When orthorhombic LaScO3 is calculated with HSE06, the calculated min. direct gap is 5.87 eV, the calculated band gap with SOC is 5.85 eV, the crystallographic density D_x is 5.81 g/cm3 and the energy relative to competing phases is -43 meV atom⁻¹. When it is measured, the band gap is 6.0 eV (onset of optical conductivity) and the density is 5.786 g/cm³ (perovskite, from unit-cell volume).

We ran HSE06 on Cs2Cu2SnSe4 (Ibam) and found that its calculated min. direct gap is 1.88 eV, its crystallographic density D_x is 5.16 g/cm3 and its energy relative to competing phases is 11 meV atom⁻¹.

We ran HSE06 on CaGe3Te4 (R3m) and found that its calculated min. direct gap is 1.22 eV.

We ran HSE06 on YCrS3 (Pnma) and found that its calculated min. direct gap is 1.34 eV and its calculated band gap with SOC is 1.33 eV.

When ilmenite-type LiNbO3 (R-3) is calculated with r2SCANh, the calculated min. direct gap is 5.33 eV, the calculated band gap with SOC is 5.33 eV, the crystallographic density D_x is 4.44 g/cm3 and the energy relative to competing phases is 33 meV atom⁻¹. In experiments on LiNbO3 (R3c), the smallest direct gap is 3.8 eV (single crystal, optical absorption), the optical gap is 3.78 eV and the density is 4.635 g/cm³ (single crystal, near-stoichiometric composition).

When In2Al3As5 (I-4m2) is calculated with r2SCANh, the calculated min. direct gap is 1.89 eV and the crystallographic density D_x is 4.59 g/cm3.

We ran HSE06 on Cs2NaAcF6 (Fm-3m) and found that its calculated min. direct gap is 8.40 eV.

When MgTa2S4 (Pnnm) is calculated with HSE06, the calculated min. direct gap is 1.36 eV, the crystallographic density D_x is 6.87 g/cm3 and the energy relative to competing phases is -19 meV atom⁻¹.